Simulation summary

CsCl-type TiZn by SevenNet-0 (machine-learned potential) (remark: without LO-TO splitting) -> highest zone-center phonon frequency 215 cm-1
Hf2Zr2GeO10 (R-3m, rhombohedral) by MACE-MPA-0 (machine-learned potential) (remark: without LO-TO splitting) -> highest zone-center phonon frequency 608 cm-1
galena (PbS) (Fm-3m) by DFT (PBE) (remark: without LO-TO splitting) -> highest zone-center phonon frequency 36 cm-1; vs measured: highest zone-centre phonon = 65 cm⁻¹ (at 300 K)
rock-salt ZrN (Fm-3m), +2% biaxial strain in the (001) plane, other dimensions held by PET-MAD-S 1.6 (machine-learned potential) (remark: without LO-TO splitting) -> highest zone-center phonon frequency 472 cm-1
SnPbO2 (P4mm, tetragonal) by PBE+D3(BJ) (remark: without LO-TO splitting) -> highest zone-center phonon frequency 429 cm-1
NbMo2 (P-3m1, trigonal) by PET-OMat-S (machine-learned potential) (remark: without LO-TO splitting) -> highest zone-center phonon frequency 230 cm-1
YSc2InN4 (P4mm), -2.25% biaxial strain in the (001) plane by DFT (PBE) (remark: without LO-TO splitting) -> highest zone-center phonon frequency 579 cm-1
Mn2MgF6 (P-3m1, trigonal) by SevenNet-0 (machine-learned potential) (remark: not the ground state; without LO-TO splitting) -> highest zone-center phonon frequency 385 cm-1
CaZnO2 (P-4m2, tetragonal), +1.5% (001) biaxial strain by MACE-MPA-0+D3(BJ) (machine-learned potential) (remark: without LO-TO splitting) -> highest zone-center phonon frequency 467 cm-1
h-ScN (P6_3/mmc, hexagonal) by DFT (PBE) (remark: without LO-TO splitting) -> highest zone-center phonon frequency 498 cm-1; vs measured: ScN (Fm-3m): highest zone-centre phonon = 340.7 cm⁻¹ (film, spectroscopic ellipsometry)
zinc-blende SiGe, +1.5% (001) biaxial strain, out-of-plane dimension fixed by GFN1-xTB (tight binding) (remark: without LO-TO splitting) -> highest zone-center phonon frequency 314 cm-1; vs measured: Si0.5Ge0.5 (diamond-type random alloy, Fd-3m): highest zone-centre phonon = 490 cm⁻¹ (film, 300 K, Raman scattering)
Mo6Cu7 (R-3m, rhombohedral) by EAM (force field) (remark: without LO-TO splitting) -> highest zone-center phonon frequency 349 cm-1
Fe3Au (Pm-3m) by EAM (force field) (remark: without LO-TO splitting) -> highest zone-center phonon frequency 223 cm-1
Zn2SeTe (R3m, rhombohedral), +1.5% (0001) biaxial strain, out-of-plane dimension fixed by PET-OMat-S (machine-learned potential) (remark: without LO-TO splitting) -> highest zone-center phonon frequency 191 cm-1
CuAu-ordered Ga2PAs (P-4m2, tetragonal), -1% (001) biaxial strain by GFN1-xTB (tight binding) (remark: without LO-TO splitting) -> highest zone-center phonon frequency 300 cm-1
Mg3ZnO4 (P4/mmm, tetragonal), -1.5% [001] uniaxial strain by DFT (LDA) (remark: without LO-TO splitting) -> highest zone-center phonon frequency 641 cm-1
rock-salt KCl (Fm-3m), at 4 GPa by r²SCAN+rVV10 (remark: without LO-TO splitting) -> highest zone-center phonon frequency 206 cm-1; vs measured: KCl (Fm-3m) at ambient pressure: highest zone-centre phonon = 145.4 cm⁻¹
HfPtS4 (P2/m, monoclinic) by PBE+D3(BJ) (remark: without LO-TO splitting) -> highest zone-center phonon frequency 347 cm-1
LaPd3Se4 (Pm-3n, cubic) by PET-MAD-S 1.6 (machine-learned potential) (remark: without LO-TO splitting) -> highest zone-center phonon frequency 242 cm-1
InScN2 (P3m1, trigonal) by LAK (remark: without LO-TO splitting) -> highest zone-center phonon frequency 578 cm-1
α-Li3N, +3% (10-10) biaxial strain by DFT (PBEsol) (remark: without LO-TO splitting) -> highest zone-center phonon frequency 618 cm-1
ZrSe2 (P-3m1, trigonal), +1% [1-100] uniaxial strain by MACE-MPA-0+D3(BJ) (machine-learned potential) (remark: without LO-TO splitting) -> highest zone-center phonon frequency 226 cm-1
CsCl-type TiRu by BLYP (remark: without LO-TO splitting) -> highest zone-center phonon frequency 186 cm-1
C14 SrMg2, using the BaMg2 cell parameters by MACE-MPA-0 (machine-learned potential) (remark: without LO-TO splitting) -> highest zone-center phonon frequency 191 cm-1
Cd2Zn2S3Se (P3m1, trigonal) by DFT (PBEsol) (remark: without LO-TO splitting) -> highest zone-center phonon frequency 331 cm-1
BaCl2 (Pnma), -2.25% biaxial strain in the (100) plane by DFT (PBEsol) (remark: without LO-TO splitting) -> highest zone-center phonon frequency 216 cm-1
PtNiSi4 (R-3m) by PET-OMat-S (machine-learned potential) (remark: without LO-TO splitting) -> highest zone-center phonon frequency 361 cm-1
AlN, -0.75% (0001) biaxial strain by DFT (PBEsol) (remark: without LO-TO splitting) -> highest zone-center phonon frequency 722 cm-1; vs measured: AlN (F-43m): highest zone-centre phonon = 646 cm⁻¹ (film, infrared spectroscopic ellipsometry)
GaAl4PAs4 (R3m), +2% biaxial strain in the (0001) plane by DFT (r2SCAN) (remark: without LO-TO splitting) -> highest zone-center phonon frequency 435 cm-1
ZrCoBi (F-43m, cubic) by DFT (LDA) (remark: without LO-TO splitting) -> highest zone-center phonon frequency 231 cm-1
MgZnO2 (P4/mmm), -0.8% uniaxial strain along [110] by DFT (PBE) (remark: without LO-TO splitting) -> highest zone-center phonon frequency 479 cm-1
W2MoO9 (Cmmm, orthorhombic) by DFT (PBE) (remark: without LO-TO splitting) -> highest zone-center phonon frequency 937 cm-1